Simulation summary

- Ca2CoZnO2Se2 [P3m1]: PBEsol (remark: not the ground state) C13 45.59 GPa, C33 91.64 GPa, C44 30.13 GPa, maximum spin magnetic moment on a single atom 2.015 Bohr magnetons, Poisson's ratio from the Hill-averaged bulk and shear moduli 0.305, longitudinal sound velocity vl (polycrystalline) 4.882 km s⁻¹
- SnSi2O6 [Ima2]: PBEsol E_form -2.33 eV/atom
- AuNaI₂ [P6₃/mmc]: PBEsol (remark: doubtful) orientationally averaged effective hole mass (harmonic average) 1.352 m₀
- SnAg₂Au₂Sb [R3m]: r2SCAN out-of-plane (c-axis) ρλ product 13.78 10⁻¹⁶ Ω m²
- Al₂Ga₂Ca [P4/nmm]: HSE06 atomic volume 20.4 A^3/atom [experiment: Al2Ga2Ca (I4/mmm): volume 20.16 Å³/atom (diffraction)]
- PdSrAs [P6₃/mmc], at the lattice parameters of SrPdP: r2SCAN N(E) within ~0.2 eV of EF 0.502 states/eV per atom
- InPt₂Mg [P4/mmm]: PET-MAD-S 1.6 (machine-learned potential) bulk elastic modulus 138 GPa
- GaN (gallium nitride) [R3m], P = 5 GPa: r2SCAN+D4 calculated direct gap Eg,dir 2.401 eV [experiment: GaN (P63mc) at ambient pressure: band gap 3.4 eV (bulk)]
- TiK₂H₆ [P6̄2m]: RPA@r2SCAN E_form -0.25 eV/atom
- Sr₂SiO₄ (strontium orthosilicate) [I4/mmm]: WC E_form -2.91 eV/atom [experiment: Sr2SiO4 (phase not stated): formation enthalpy -2270.5 kJ/mol (298 K)]
- SnPd₆Ta [P4/mmm]: r2SCAN lowest zone-centre optic mode frequency (negative when imaginary) 87.03 cm⁻¹
- α-tin monosulfide [Pnma], P = 4.5 GPa: r2SCAN bulk elastic modulus 55 GPa [experiment: SnS (Pnma): bulk modulus 36.6 GPa (synchrotron powder XRD under pressure)]
- Sn₂CsF₅ [I4/mmm], at the lattice parameters of CsPb₂F₅: HISS calculated direct gap Eg,dir 4.334 eV
- ZrHf₂SSe₅ [Cm], +2% biaxial strain parallel to (001), zero out-of-plane strain: LDA calculated direct gap Eg,dir 1.212 eV
- TiZrHf₂O₈ [Cmm2], (001) biaxial strain, ε = +2.4%: CHGNet 0.3.0 (machine-learned potential) E(ε) − E(0) 14.31 meV atom⁻¹, mean in-plane stress σ∥ (positive = tensile) 7.591 GPa
- Pb₄CdMgS₂Se₄ [Cm]: PET-MAD-S 1.6 (machine-learned potential) VRH shear modulus G 14.57 GPa, polycrystalline Young's modulus (Hill) 36.44 GPa, highest phonon frequency at q = 0 for the cell used in the calculation 289.1 cm⁻¹, ΔH_mix relative to MgPb₂SSe₂ (Cmc21) and CdPb₂SSe₂ (Cmc21) 0.689 meV atom⁻¹, Poisson's ratio from the Hill-averaged bulk and shear moduli 0.251, longitudinal sound velocity vl (polycrystalline) 2.563 km s⁻¹
- PdSc₃O [I4/mcm]: LDA (VWN) N(E) within ~0.2 eV of EF 0.934 states/eV per atom
- Ag₃K₂RbSb₂ [R3̄m]: PBEsol (remark: doubtful) average high-frequency dielectric constant 9.139, mean long-wavelength refractive index 3.023
- RhPt₃Mo₄ [Cmm2]: OFR2 (remark: doubtful: it includes the strain energy of another functional's geometry) E_form -0.33 eV/atom
- AlIrO₄ [Cmmm]: WC atomic volume 9.8 A^3/atom
- Ag₄Pt₃Pd₂ [Fmm2]: HSE06 atomic volume 16.0 A^3/atom
- TiF (titanium monofluoride) [R3̄m], (0001) biaxial strain, ε = +2%: rVV10 atomic volume 13.7 A^3/atom
- CaNb₂O₆ (calcium metaniobate) [C2/m]: r2SCAN (remark: without LO-TO splitting) highest optical phonon frequency at Γ 862 cm⁻¹ [experiment: CaNb2O6 (Pbcn): highest zone-centre phonon 904 cm⁻¹ (powder, FT-Raman at room temperature)]
- Sn₂CdZnLa₃ [Imm2]: HSE06 N(E) within ~0.4 eV of EF 0.662 states/eV per atom, highest phonon frequency at q = 0 for the cell used in the calculation 207.4 cm⁻¹